Simulation summary

| Compound | Space group | Case | Method | Remark | Result | expt. |
|---|---|---|---|---|---|---|
| α′-digallium trisulfide | No. 9 | - | DFT (r2SCAN) | doubtful | hole mass (harmonic mean over directions) 0.882 m_e | - |
| TiAg2Al5 | I4/mmm | - | DFT (r2SCAN) | - | density of states within about 0.2 eV of the Fermi level 0.240 states/eV per atom; shear modulus (Hill average) 64.17 GPa; Young's modulus (Hill average) 160.6 GPa; elastic constant C11 192.6 GPa; elastic constant C12 76.30 GPa; elastic constant C13 75.93 GPa | - |
| Cu₂YSi | No. 63 | - | PET-OMAD-S (machine-learned potential) | - | bulk modulus 105 GPa | - |
| GaRh₂YGe | No. 129 | - | DFT-PBEsol | - | lowest optical phonon at the zone centre (negative if imaginary) 56.88 cm⁻¹ | - |
| ordered ZrTa₂MoSi₁.₅Ge₀.₅ | No. 5 | - | DFT-PBEsol | - | density of states within about 0.4 eV of the Fermi level 0.686 states/eV per atom | - |
| Au₄Pd₃Hf₂ | No. 12 | - | DFT (r2SCAN) | - | volume 16.9 Å³ per atom | - |
| C₁₀H₁₀Cl₂HgN₆O₂ | No. 2 | at 6 GPa | r²SCAN+D3(BJ) | - | lattice constant a 3.460 Å; lattice constant b 5.982 Å; lattice constant c 14.03 Å; density 3.106 g/cm³; mean distance to the nearest neighbour 1.263 Å; shortest distance from H to its first shell of neighbours 1.013 Å | C10H10Cl2HgN6O2 (P-1): a = 3.845, b = 6.417, c = 14.854 Å (single crystal, 298 K, single-crystal X-ray diffraction, on the paper's own axes) |
| NaCl-type indium monoantimonide | - | at 1 GPa | MVS | - | density of states within about 0.2 eV of the Fermi level 0.576 states/eV per atom; mean Fermi velocity 8.609 10⁵ m/s | - |
| Cd3In | Pm-3m | +2.4% biaxial strain in the (001) plane | DFT-PBEsol | - | volume 22.6 Å³ per atom | - |
| AlGa₅P₄As₂ | No. 8 | - | DFT-PBEsol | - | mean electron effective mass 0.12 electron masses | - |
| SrScAgTe3 | Cmcm | - | DFT (LDA) | doubtful: it includes the strain energy of another functional's geometry | formation energy -1.08 eV per atom | - |
| Li2Ga2Se3Te | C2 | - | DFT-PBEsol | - | bulk modulus 36 GPa | - |
| Hg₄Cd₂S₃Se₃ | No. 8 | -2.4% biaxial strain in the (100) plane | DFT (r2SCAN) | - | calculated band gap 0.00 eV | - |
| Ca2Mo2NO5 | P4/mmm | - | DFT (r2SCAN) | - | volume 12.1 Å³ per atom | - |
| MgRh4CoGa2 | P4/mmm | +2.4% shear strain between [001] and [110] | HISS | - | calculated band gap 0.00 eV | - |
| Zr2Co2Cu | C2/c | - | EAM (force field) | doubtful: it relaxed to a cell whose proportions differ from the given one's by over 8% | lowest optical phonon at the zone centre (negative if imaginary) 56.87 cm⁻¹ | - |
| TaFe3 | Pm-3m | - | DFT (LDA) | - | volume 11.5 Å³ per atom | - |
| CuRbC₂ | No. 131 | - | PBEsol+D3 | - | volume 23.9 Å³ per atom | volume 25.13 Å³/atom (diffraction) |
| ZnAuAgSiS₄ | No. 82 | +1% biaxial strain in the (001) plane | DFT-PBEsol | - | volume 20.3 Å³ per atom | - |
| CdNa₂Br₄ | No. 65 | -0.75% uniaxial strain along [001] | mTASK | - | mean electron effective mass 0.72 electron masses | - |
| MoLaSbO₆ | No. 149 | - | DFT-PBEsol | - | formation energy -2.29 eV per atom | - |
| ZrNiGeAs | No. 129 | at 4 GPa | DFT (LDA) | doubtful: the average over energy may be far from the value at the Fermi level itself, and can even change the other way | density of states within about 0.2 eV of the Fermi level 0.791 states/eV per atom | - |
| K6OSe2 | P-3m1 | - | hybrid DFT (HSE06) | - | volume 29.1 Å³ per atom | - |
| Sn₂Mn₂Lu | No. 139 | on the lattice of LuMn2Ge2 | SCAN+rVV10 | - | density of states within about 0.2 eV of the Fermi level 0.585 states/eV per atom; spin polarisation near the Fermi level -16.64 %; largest spin moment on one atom 2.500 μB | - |